Task: estimate the r2SCAN meta-GGA result for LuMnNi3Cu (R3m).
Answer: theoretical density 9.67 g/cc, cohesive energy of the solid 4.55 eV atom⁻¹ and N(E_F) 0.512 per eV per atom

Task: estimate the r2SCAN meta-GGA result for Sr2Lu2Hg3O8 (R-3m).
Answer: net magnetization 0.0 μ_B/atom

Experimentally, Bi2BrDyO4 (P4/mmm) has a volume of 17.17 Å³/atom (diffraction).
Task: estimate the DFT (PBE) result for Bi2BrDyO4 (P4/mmm, No. 123).
Answer: average volume per atom 18 Å^3/atom

Q: What does DFT (PBE) give for Cs2GdI6Li (R-3m, No. 166)?
A: The theoretical density is 4.35 g/cc, the E_hull (compound itself excluded from the hull) is 5 meV per atom and the cohesive energy of the solid is 2.93 eV atom⁻¹.